{"compound": "AgCaSb", "space_group": "P63mc, no. 186", "method": "r2SCAN+rVV10", "formation enthalpy [eV/atom]": -0.80}
{"compound": "SnAg7", "space_group": "Fm-3m, no. 225", "method": "r2SCAN", "formation enthalpy [eV/atom]": 0.01}
{"compound": "ScPtGa", "space_group": "Pnma", "method": "r2SCAN+rVV10", "formation enthalpy [eV/atom]": -1.15}
{"compound": "Nb3Na4SbO12", "space_group": "R-3, no. 148", "method": "r2SCAN", "formation enthalpy [eV/atom]": -2.49}
{"compound": "ThCsTe4", "space_group": "Cmcm, no. 63", "method": "r2SCAN+rVV10", "formation enthalpy [eV/atom]": -1.12}
{"compound": "LuLaF6", "space_group": "P-6, no. 174", "method": "r2SCAN", "formation enthalpy [eV/atom]": -4.39}
{"compound": "BaMg2Pb2", "space_group": "P4/nmm", "method": "r2SCAN", "formation enthalpy [eV/atom]": -0.51}
{"compound": "K2PdCl4", "space_group": "P4/mmm", "method": "r2SCAN", "formation enthalpy [eV/atom]": -1.62, "experiment": "formation enthalpy = -259 kcal/mol"}
{"compound": "LaCsTe2", "space_group": "R-3m, no. 166", "method": "r2SCAN+rVV10", "formation enthalpy [eV/atom]": -1.76}
{"compound": "Li2KP", "space_group": "Pmmn, no. 59", "method": "r2SCAN", "formation enthalpy [eV/atom]": -0.67}
{"compound": "Cd5PtY3", "space_group": "P-6, no. 174", "method": "PBEsol", "formation enthalpy [eV/atom]": -0.58}
{"compound": "LiVN2", "space_group": "I-42d", "method": "r2SCAN+rVV10", "formation enthalpy [eV/atom]": -1.02}
{"compound": "ZnCa2Br6", "space_group": "Cm, no. 8", "method": "r2SCAN+rVV10", "formation enthalpy [eV/atom]": -1.81}
{"compound": "Ca2LiIO6", "space_group": "R-3, no. 148", "method": "r2SCAN", "formation enthalpy [eV/atom]": -2.00}
{"compound": "Si2O3", "space_group": "R-3c, no. 167", "method": "HSE06", "formation enthalpy [eV/atom]": -2.52}
{"compound": "HgRbF3", "space_group": "P21, no. 4", "method": "r2SCAN", "formation enthalpy [eV/atom]": -2.09}
{"compound": "NaHgBi", "space_group": "F-43m", "method": "r2SCAN", "formation enthalpy [eV/atom]": -0.28}
{"compound": "rutile-type PdF2", "space_group": "P42/mnm, no. 136", "method": "r2SCAN+rVV10", "formation enthalpy [eV/atom]": -1.41, "experiment": "formation enthalpy = -1.71 eV per atom (at 298 K, by solution calorimetry)"}
{"compound": "U5K8Cs2O20", "space_group": "C2/m, no. 12", "system": "non-spin-polarized", "method": "r2SCAN+rVV10", "formation enthalpy [eV/atom]": -2.87}
{"compound": "Sn3InIrRu", "space_group": "R3m, no. 160", "method": "r2SCAN", "formation enthalpy [eV/atom]": -0.16}
{"compound": "AgI-IV", "method": "r2SCAN+D4", "formation enthalpy [eV/atom]": -0.28, "experiment": "AgI (phase not stated): formation enthalpy = -61.84 kJ/mol, or -0.3205 eV/atom (298 K)"}
{"compound": "TaHgPbSb", "space_group": "P4/nmm", "method": "r2SCAN", "formation enthalpy [eV/atom]": 0.02}
{"compound": "In3BaGe", "space_group": "I4mm, no. 107", "method": "r2SCAN", "formation enthalpy [eV/atom]": -0.43}
{"compound": "GaSi3P", "space_group": "Pmn21, no. 31", "method": "r2SCAN", "formation enthalpy [eV/atom]": -0.18}